formula	symmetry	case	method	volume [Å³ per atom]	experiment
h-boron nitride	P63/mmc	external pressure of 8 GPa	GFN1-xTB (tight binding)	7.6	BN (P63/mmc) at ambient pressure: volume 9.04 Å³/atom (diffraction)